Cl₂SeSr₂ (Ibam); PBE+D3(BJ); volume per atom: 34 Å^3/atom
HfNbO₄ (P4̄m2); PBE; volume per atom: 11 Å^3/atom
Cl₄CoLi₂ (Cmmm), (001) plane strained biaxially by -3%; PBE; volume per atom: 19 Å^3/atom
FeNi (C2/m); PET-OMat-S (machine-learned potential); volume per atom: 11 Å^3/atom [experimental value: FeNi (P4/mmm): volume = 11.49 Å³/atom (diffraction)]
AlIn₅P₆ (Cm); MACE-MPA-0 (machine-learned potential); volume per atom: 26 Å^3/atom
Mg₂O₆SiSn (R3), (0001) plane strained biaxially by -1.5%; SevenNet-0 (machine-learned potential); volume per atom: 10 Å^3/atom
NiCu4 (C2/m), -0.5% biaxial strain in the (100) plane; LDA; volume per atom: 11 Å^3/atom
AsGa; PBEsol; volume per atom: 23 Å^3/atom [experimental value: volume = 22.59 Å³/atom (diffraction)]
O₂Si (I4/mmm); PET-OMat-S (machine-learned potential); volume per atom: 18 Å^3/atom [experimental value: O2Si (P3121): volume = 12.56 Å³/atom (diffraction)]
HfS₄Ti (I4̄m2), (100) plane strained biaxially by +1%; r2SCAN; volume per atom: 22 Å^3/atom
CoNiSi (F4̄3m); PBEsol; volume per atom: 12 Å^3/atom
Mo₂N₅Si₂V (R3m), +0.75% uniaxial deformation along [0001]; PBEsol; volume per atom: 9 Å^3/atom
CaO₃Pb (I4/mcm); r2SCAN; volume per atom: 14 Å^3/atom
rock salt BaO; r2SCAN; volume per atom: 22 Å^3/atom
In₃SSe₂ (Cm); SevenNet-0+D3(BJ) (machine-learned potential); volume per atom: 28 Å^3/atom
Cu₂Mg Laves phase, (111) plane strained biaxially by -0.75%; PET-OMAD-S (machine-learned potential); volume per atom: 14 Å^3/atom [experimental value: unstrained Cu2Mg (Fd-3m): volume = 14.42 Å³/atom (diffraction)]
TaZn2 (Fd-3m), +0.5% uniaxial strain along [111]; PET-OMat-S (machine-learned potential); volume per atom: 15 Å^3/atom
GeO₂ (Ima2); SevenNet-l3i5 (machine-learned potential); volume per atom: 20 Å^3/atom [experimental value: GeO2 (P42/mnm): volume = 9.23 Å³/atom (diffraction)]
HfN₂Nb (P4/mmm), +2% uniaxial deformation along [100]; PBEsol; volume per atom: 11 Å^3/atom
rock salt SbY (Fm3̄m); PET-OMat-S (machine-learned potential); volume per atom: 30 Å^3/atom [experimental value: volume = 29.28 Å³/atom (diffraction)]
stannite CdCu₂S₄Sn (I4̄2m); PBEsol; volume per atom: 21 Å^3/atom
CoHf₂Ni₃Si₄ (C222), -1% uniaxial deformation along [100]; PBEsol; volume per atom: 13 Å^3/atom
CuPt-ordered In2AsSb (R3m); PBEsol; volume per atom: 31 Å^3/atom
K2Hg2BiSb (P-6m2), at 1 GPa; WC; volume per atom: 33 Å^3/atom